{"formula": "B4 Fe3 Ni1", "sg": "Pmn21, No. 31", "xc": "SevenNet-0 (machine-learned potential)", "bulk modulus B [GPa]": 246}
{"formula": "Al2 As1 B2 N3", "sg": "P3m1, No. 156", "xc": "PBE+D3(BJ)", "formation energy [eV per atom]": -0.66}
{"formula": "C1 Cr1 N1 Ti1", "sg": "Pmmm, No. 47", "case": "+2.4% isotropic strain within the (001) plane", "xc": "DFT (PBE)", "longest C bond length in the first coordination shell [Å]": 2.175, "lattice strain Δd/d_0 of the (001) planes [%]": -0.879}
{"formula": "Mg2 O6 Sn1 Ti1", "sg": "R3, No. 146", "xc": "DFT (PBEsol)", "remark": "doubtful", "directionally averaged hole effective mass (harmonic mean) [m_e]": 1.730}
{"formula": "2H-copper gallium oxide", "case": "+3% (0001) biaxial strain, out-of-plane dimension fixed", "experiment": "unstrained CuGaO2 (rhombohedral delafossite, R-3m): highest zone-centre phonon 729 cm⁻¹ (Raman spectroscopy)", "xc": "DFT (PBEsol)", "remark": "without LO-TO splitting", "highest Γ-point phonon frequency [cm⁻¹]": 708}
{"formula": "zinc blende mercuric oxide", "experiment": "HgO (Imm2): volume 16.13 Å³/atom (diffraction)", "xc": "DFT (PBE)", "cell volume per atom [Å3/atom]": 18.6}
{"formula": "Al1 Lu1 O8 Ta2", "sg": "P2, No. 3", "xc": "SevenNet-l3i5 (machine-learned potential)", "formation energy [eV per atom]": -3.06}
{"formula": "Al2 Ga1 N3", "sg": "P3m1, No. 156", "case": "+1.5% (10-10) biaxial strain, out-of-plane dimension fixed", "experiment": "Al2 Ga1 N3 (alloy, P63mc): band gap 4.87 eV (film, optical transmittance and reflectance)", "xc": "GW (G₀W₀@PBE)", "calculated direct gap E_g,dir [eV]": 4.083}